Computed values

| formula | symmetry | system | experimental value | functional | result |
|---|---|---|---|---|---|
| ordered AgCl0.5Br0.5 | No. 166 | - | - | GGA-PBEsol | C33 57.11 GPa; C44 18.04 GPa; Poisson's ratio νH in the Hill approximation 0.426; isotropic aggregate VP 3.213 km s⁻¹; transverse acoustic velocity vT in polycrystalline form 1.152 km s⁻¹; Debye temperature from elastic wave velocities 139.8 K |
| diantimony trisulfide (Sb2S3) | No. 166 | - | - | PBE+D3(BJ) | C33 40.77 GPa; C44 24.17 GPa |
| wurtzite ZnS | P63mc | - | C33 = 140 GPa (single crystal, ultrasonic), C44 = 28.6 GPa | GGA-PBE | C33 137.0 GPa; C44 27.60 GPa |
| 2H delafossite copper indium oxide | - | - | - | r²SCAN | C33 349.7 GPa; C44 18.81 GPa; Poisson's ratio νH in the Hill approximation 0.371; isotropic aggregate VP 5.502 km s⁻¹; transverse acoustic velocity vT in polycrystalline form 2.490 km s⁻¹; Debye temperature from elastic wave velocities 349.6 K |
| ordered CdS0.75Se0.25 | No. 156 | - | - | GGA-PBEsol | C33 92.55 GPa; C44 14.41 GPa; Poisson's ratio νH in the Hill approximation 0.369; isotropic aggregate VP 3.994 km s⁻¹; transverse acoustic velocity vT in polycrystalline form 1.821 km s⁻¹; Debye temperature from elastic wave velocities 207.6 K |
| titanium orthosilicate (TiSiO4) | No. 113 | with the lattice vectors of GeSiO4 | - | r2SCAN+D3(BJ)-ATM | C33 726.0 GPa; C44 188.0 GPa |
| Cd2InGa3O8 | No. 166 | - | - | GGA-PBEsol | C33 301.6 GPa; C44 46.70 GPa |
| cristobalite-type BPO4 | I-4 | on the lattice of BAsO4 | - | GGA-PBEsol | C33 149.9 GPa; C44 58.11 GPa; Poisson's ratio νH in the Hill approximation 0.041; isotropic aggregate VP 6.997 km s⁻¹; transverse acoustic velocity vT in polycrystalline form 4.841 km s⁻¹; Debye temperature from elastic wave velocities 692.4 K |
| MgZnSe2 | R3m | - | - | GGA-PBEsol | C33 96.36 GPa; C44 15.98 GPa |
| rutile niobium(IV) oxide | - | - | NbO2 (low-temperature phase (distorted rutile), I41/a): Debye temperature = 596 K (from elastic constants); NbO2 (tetragonal, I41/a): Poisson's ratio = 0.318 (298 K, Hill average from single-crystal constants, ultrasonic pulse), longitudinal speed of sound = 7.877 km/s (298 K, Hill average from single-crystal constants, ultrasonic pulse), transverse speed of sound = 4.041 km/s (296 K, Hill average from single-crystal constants, ultrasonic pulse) | r²SCAN | C33 382.3 GPa; C44 97.25 GPa; Poisson's ratio νH in the Hill approximation 0.319; isotropic aggregate VP 8.251 km s⁻¹; transverse acoustic velocity vT in polycrystalline form 4.251 km s⁻¹; Debye temperature from elastic wave velocities 623.0 K |
| ordered Ge1.5Si0.5C | No. 156 | - | - | GFN1-xTB (tight binding) | C33 53.20 GPa; C44 1.22 GPa |
| PbGeSSe | No. 160 | - | - | GGA-PBEsol | C33 67.79 GPa; C44 19.80 GPa; Poisson's ratio νH in the Hill approximation 0.297; isotropic aggregate VP 3.456 km s⁻¹; transverse acoustic velocity vT in polycrystalline form 1.856 km s⁻¹; Debye temperature from elastic wave velocities 215.0 K |